nickel tungsten oxide (NiWO₄) (P2/c, No. 13), -1.5% biaxial strain in the (100) plane
functional: PBEsol+DMFT
remark: not the ground state
largest persistent d-electron local moment in the paramagnet: 1.845 μ_B
maximum instantaneous local moment of a d shell: 1.892 μ_B

SrMg₄S₃O₂ (Cm, No. 8)
functional: LDA
remark: doubtful: it includes the strain energy of another functional's geometry
formation energy per atom: -2.08 eV atom⁻¹

LiHfPdGa (F-43m)
functional: PBEsol+DMFT
largest persistent d-electron local moment in the paramagnet: 0.000 μ_B
maximum instantaneous local moment of a d shell: 0.843 μ_B

tungsten molybdenum selenide (WMoSe₄) (Cm, No. 8), at 2 GPa
functional: optPBE-vdW
computed minimum direct band gap: 1.264 eV
experiment: WMoSe4 (alloy, P63/mmc) at ambient pressure: smallest direct gap 1.56 eV (optical absorption at room temperature)

alpha-WB (I4₁/amd, No. 141)
functional: rSCAN
near-Fermi-level density of states (DOS, window half-width ≈ 0.2 eV): 0.280 states/eV per atom

Cu₂ZnSiSe₂Te₂ (Fmm2, No. 42)
functional: GGA-PBEsol
volume per atom: 23.3 Å3/atom

intermetallic ScNiMg (P6̄2m, No. 189)
functional: HSE06
remark: doubtful: it includes the strain energy of another functional's geometry
formation energy per atom: -0.27 eV atom⁻¹

iridium oxide (IrO₂) (P4₂/mnm, No. 136), -3% uniaxial strain along [001]
functional: HSEsol+SOC
near-Fermi-level density of states (DOS, window half-width ≈ 0.2 eV): 0.219 states/eV per atom